2H-BP drift region with a thickness of 9 µm and a doping level of 2 × 10¹⁵ cm⁻³ by VASP (mBJ) (remark: an upper limit) -> log10 of the tunneling current at the breakdown voltage -20 A/cm²
CH2-bridged dimer H2N–Si(O)–CH2–Si–H by DFT-PBE -> destabilization energy from strain and crowding 0.94 eV per dimer, ionization potential 3.57 eV
HfN electrode on a bilayer dielectric of 2.1-nm-thick HfO2 and 0.5-nm-thick SiO2 with 3 nitrogen atom(s) in the oxygen plane and 4 molybdenum atom(s) in the contact plane by our DFT code (r2SCAN) -> gate voltage at threshold 0.240 V, log₁₀ Jg -3.79 A/cm², effective work function (EWF) 4.44 eV
AlAs (aluminum arsenide) by HSE06+D3 -> volume 22.1 Å3/atom; vs expt.: volume 22.67 Å³/atom (diffraction)
AlLi2ON [No. 186] by DFT-r2SCAN -> ρ 2.51 g cm⁻³, decomposition energy (negative if stable) 48 meV/atom, cohesive energy per atom 4.67 eV/atom
CuSbI [No. 164] by DFT-HSE06 -> calculated direct band gap 1.93 eV
Ba2Si (dibarium silicide) [No. 62], (001) facet by r2SCAN+rVV10 -> ionization potential 2.07 eV
HfO2: the (−111) surface of monoclinic HfO2 with 2 F and 2 H added, and 1 O removed, structure 64a9ac by DFT-r2SCAN -> total energy change from the initial state -3.13 eV
Cu2HfBr6 [C2/m] by rev-vdW-DF2 -> ρ 5.23 g cm⁻³, decomposition energy (negative if stable) 8 meV/atom
EuNiIn2 [Cmcm] by DFT-r2SCAN -> calculated electronic band gap 0.00 eV
SrLu2O4 (strontium lutetium oxide) [No. 227], ion: Sb3+ by r2SCAN with spin-orbit coupling, ΔSCF -> Stokes shift of the Sb³⁺ emission 2.56 eV
PaO2F [No. 164] by DFT-PBE -> formation energy per atom -3.65 eV/atom
AlGaO3 [No. 33] by DFT-r2SCAN -> formation energy per atom -2.68 eV/atom
PdSrSb [No. 62] by r2SCAN+rVV10 -> ρ 7.14 g cm⁻³, decomposition energy (negative if stable) 10 meV/atom, cohesive energy per atom 4.05 eV/atom, DOS at the Fermi level 0.51 per eV per atom
alpha-yttrium fluorosulfide [No. 129] by DFT-r2SCAN -> formation energy per atom -3.35 eV/atom
(111) La3Ge surface [No. 221] by DFT-PBE -> E_vac − EF 2.90 eV